DFT results

compound  space group  system  lab value  method  remark  result
MnZnO₂  Pmc2₁, no. 26  (001) plane strained biaxially by -3%, remaining dimensions unchanged  -  PBE  -  magnetic moment 1.25 μ_B/atom
Ba3ZrTi2O9  P4/mmm  +1% biaxial strain in the (001) plane  -  PBEsol  -  calculated minimum direct band gap 1.920 eV
AuGaOTe  R3m, no. 160  2 GPa  -  r2SCAN  -  DOS within ~0.2 eV of E_F 0.233 states/eV per atom
Pb₃SiC₂  P3m1, no. 156  3 GPa  -  r2SCAN  -  volume per atom 19.8 Å^3/atom
SrTiO3  P4mm  at 10 GPa  SrTiO3 (Pm-3m) at ambient pressure: electronic permittivity 5.8 (powder, infrared reflectivity fit), refractive index 2.4028 (at 600 nm); SrTiO3 (phase not stated) at ambient pressure: size of the birefringence 0.001 (single crystal, 99% 18O-substituted, ferroelectric, approximate low-temperature maximum, zero field, rotating analyzer)  PBEsol  -  frequency of the lowest Γ-point optical mode (negative values denote imaginary frequencies) 109.7 cm-1; orientationally averaged electronic relative permittivity ε_r,∞ 6.304; n_avg (long-wavelength limit, mean over directions) 2.511; double refraction (n_e − n_o) 0.000
VPt₂S₃Se₃  P3m1, no. 156  -  -  rev-vdW-DF2  -  theoretical density 7.314 g/cm3; mean nearest-neighbour (NN) spacing 2.456 Å; lattice parameter along the a axis 3.572 Å; c lattice constant 15.90 Å; mean bond length between the V site and its 6 nearest neighbours 2.529 Å
ordered Cd₀.₅Zn₀.₅Se₀.₅Te₀.₅  R3m, no. 160  ε_biax = -0.8% in the (0001) plane  -  Stillinger-Weber (force field)  -  volume per atom 27.8 Å^3/atom
LaH2F  P4/mmm  -  -  PET-MAD-S 1.6 (machine-learned potential)  -  volume per atom 25.7 Å^3/atom
Zr₃C  R3̄c, no. 167  -  -  MACE-MPA-0 (machine-learned potential)  without LO-TO splitting  top zone-centre optical mode 458 cm-1
TaNb₂C₃  Immm, no. 71  -  -  rev-vdW-DF2  -  DOS within ~0.2 eV of E_F 0.333 states/eV per atom
cubic barium zirconate  Pm3̄m, no. 221  Amm2 starting geometry  electronic permittivity 4  PBE  -  frequency of the lowest Γ-point optical mode (negative values denote imaginary frequencies) 98.93 cm-1; orientationally averaged electronic relative permittivity ε_r,∞ 4.877; n_avg (long-wavelength limit, mean over directions) 2.208; double refraction (n_e − n_o) 0.000
Al2Ru  Fm-3m  on the lattice of Al2Cu  unstrained Al2Ru (Fddd): band gap 0.3 eV (polycrystal, 95% dense, Arrhenius fit of resistivity above 500 K)  BLYP  -  calculated E_g 0.00 eV
Al₂SiGeO₇  Cm, no. 8  -  -  AM05  -  electron effective mass m* 0.45 m_0
Pb₂CdBr₆  P3m1, no. 156  -  -  r2SCAN  doubtful: it includes the strain energy of another functional's geometry  E_f -1.16 eV per atom
BaSrZrHfO6  Pmmm  -  -  MACE-MPA-0 (machine-learned potential)  -  volume per atom 14.8 Å^3/atom
TiPtSe₄  P3̄m1, no. 164  -  -  GFN1-xTB (tight binding)  doubtful: it relaxed to a cell whose proportions differ from the given one's by over 8%  volume per atom 18.9 Å^3/atom
LaTiNO₂  Pmma, no. 51  -  -  r2SCAN  -  volume per atom 12.3 Å^3/atom
ThCdSe₃  Cmcm, no. 63  -  -  LDA  -  electron effective mass m* 0.19 m_0
hexagonal cadmium telluride  -  ε_biax = -3% in the (0001) plane  unstrained CdTe (F-43m): highest zone-centre phonon 141 cm⁻¹ (Raman scattering)  PBE  without LO-TO splitting  top zone-centre optical mode 141 cm-1
chalcopyrite zinc silicon arsenide  -  -  band gap 1.74 eV  HSE06@PBE  -  calculated E_g 1.75 eV
MnFePt₂  P4/mmm, no. 123  using the MnFeNi₂ cell parameters  -  PBEsol  -  mean nearest-neighbour (NN) spacing 2.466 Å; mean bond length between the Pt site and its 12 nearest neighbours 2.476 Å
ordered Si₀.₅Ge₀.₅  Amm2, no. 38  ε_biax = +2.4% in the (100) plane  -  PBE+SOC  -  volume per atom 23.0 Å^3/atom
rhombohedral antimony  R3̄m, no. 166  -  -  PBE  -  highest phonon frequency at q = 0 for the cell used in the calculation 150.4 cm-1
PtFe  Pm3̄m, no. 221  -  PtFe (CuAuI type, P4/mmm): ordered moment 2.8 μB (for Fe, 300 K, atomically ordered)  LDA  not the ground state  DOS within ~0.2 eV of E_F 1.477 states/eV per atom; average band velocity magnitude at E_F 2.999 10⁵ m/s; spin polarisation near the Fermi level -80.19 %; maximum local spin moment 2.853 μ_B